Q: What does DFT (PBE) give for MgZnO2 in R3m (+2.4% uniaxial strain along [11-20], other dimensions held)?
A: The ΔE vs. the undeformed cell is 4.152 meV per atom and the σ (uniaxial, tension positive) is 4.694 GPa.

Q: What does PET-MAD-S 1.6 (machine-learned potential) give for Sn5Si7 in Cm?
A: The formation energy from the elements is 0.14 eV/atom.

Task: estimate the DFT (PBEsol) result for Ag3AsO3 in R3c (+1% biaxial strain in the (0001) plane).
Answer: strain perpendicular to the (0001) plane -1.048 %

Measurements on SiO2 (P6222) find a volume of 13.23 Å³/atom (diffraction).
Task: estimate the DFT (r2SCAN) result for β-quartz SiO2.
Answer: atomic volume 13.6 Å³/atom

Q: What does DFT (PBEsol) give for HfMoPt8 in P-1 (-2.4% uniaxial strain along [001])?
A: The atomic volume is 15.2 Å³/atom.

Task: estimate the PBE+D3(BJ) result for Sb4S3Te3 in P2/m.
Answer: Voigt–Reuss–Hill shear modulus 22.84 GPa and Hill Young's modulus EH 56.71 GPa

Experimentally, unstrained CaBr2 (Pnnm) has a density of 3.353 g/cm³ (given as specific gravity).
Q: What does DFT (PBEsol) give for rutile-type CaBr2 (-2% uniaxial strain along [110])?
A: The a-axis length is 6.661 angstrom, the lattice parameter c is 4.382 angstrom, the calculated density is 3.415 g cm⁻³, the ⟨dNN⟩ is 2.854 angstrom, the shortest Ca–neighbor distance in the first coordination shell is 2.836 angstrom and the first-shell Ca bond distance (max.) is 2.881 angstrom.

Task: estimate the PET-OMAD-S (machine-learned potential) result for W4Mo3 in Fmm2.
Answer: bulk modulus B0 280 GPa

Q: What does DFT (PBEsol) give for a 2D sheet of Zn2NBr (+1% biaxial strain in its plane)?
A: The calculated lowest direct band-gap energy E_dir is 0.619 eV.

Q: What does SevenNet-0 (machine-learned potential) give for ThIr2Si2 in P4/nmm (+1.5% biaxial strain in the (001) plane)?
A: The atomic volume is 17.8 Å³/atom.

Task: estimate the DFT (PBE) result for CoNiCu in P3m1 (-2% uniaxial strain along [1-100]).
Answer: net magnetic moment μ 0.72 Bohr magnetons per atom

Q: What does SevenNet-l3i5 (machine-learned potential) give for Ba3Si6N4O9 in P3?
A: The atomic volume is 14.6 Å³/atom.

Task: estimate the SevenNet-l3i5 (machine-learned potential) result for InFe3O6 in R3.
Answer: Voigt–Reuss–Hill shear modulus 68.59 GPa, Hill Young's modulus EH 181.9 GPa, elastic stiffness constant C11 285.8 GPa, elastic stiffness constant C12 146.3 GPa, elastic stiffness constant C13 119.6 GPa and elastic stiffness constant C33 240.3 GPa

Task: estimate the PW91 result for In3PAsBi in Pm.
Answer: calculated bandgap energy 0.00 eV

Task: estimate the DFT (PBE) result for Ni2Ag3Cu2Ga in Pmmm (at 3 GPa).
Answer: first-shell Cu bond distance (max.) 2.767 angstrom and relative volume change -2.268 %

Q: What does rSCAN give for a sheet of AsP (+0.75% biaxial strain in its plane)?
A: The EA is 3.95 eV.